Simulation summary

Within r²SCAN, tetragonal TaGe in I41md is found to have a volume per atom of 17.8 Å^3/atom.
rhombohedral Ga2In5P5As2 in R3m was studied in r²SCAN, where its volume per atom equals 24.9 Å^3/atom.
tetragonal HgCa4O5 in I4/m was studied in r²SCAN, where its volume per atom equals 13.9 Å^3/atom.
Within HSE, ZrHfNiSi3 in Amm2 is found to have a volume per atom of 16.2 Å^3/atom.
Within vdW-DF3-opt2, YScAg2 in Fm-3m is found to have a volume per atom of 21.6 Å^3/atom.
hexagonal Zn3Cu2Sc3 in P-62m was studied in PET-OMAD-S (machine-learned potential), where its volume per atom equals 16.7 Å^3/atom.
spinel CdIn2O4 in Fd-3m (+1% uniaxial strain along [001]) was studied in GGA-PBEsol, where its volume per atom equals 13.9 Å^3/atom. Experiment gives unstrained CdIn2O4 (Fd-3m) a volume of 13.75 Å³/atom (diffraction).
Mg4CdS5 in I-4m2 was studied in DFT-LDA, where its volume per atom equals 22.8 Å^3/atom.
Within r²SCAN+rVV10, Sr2IrNi in R3m is found to have a volume per atom of 30.0 Å^3/atom.
Within PET-OMat-S (machine-learned potential), rhombohedral HfBaP2 in R-3m is found to have a volume per atom of 24.7 Å^3/atom.
Within r²SCAN, tetragonal ZnNa2SiTe4 in I-4 is found to have a volume per atom of 32.9 Å^3/atom.
HfZrSi2O8 in I-4 was studied in r²SCAN, where its volume per atom equals 9.8 Å^3/atom.
Within SevenNet-l3i5 (machine-learned potential), Li4TeSeS4 in C2/m (remark: doubtful: it relaxed to a cell whose proportions differ from the given one's by over 8%) is found to have a volume per atom of 19.4 Å^3/atom.
tetragonal AlHg2CuS4 in I-42m was studied in DFT-LDA, where its volume per atom equals 20.9 Å^3/atom.
Within rMS-RPBEl, tetragonal AuAgIr2Y4C2 in I4/mmm is found to have a volume per atom of 19.4 Å^3/atom.
ZrTiSe6 in Pm was studied in rVV10, where its volume per atom equals 23.7 Å^3/atom.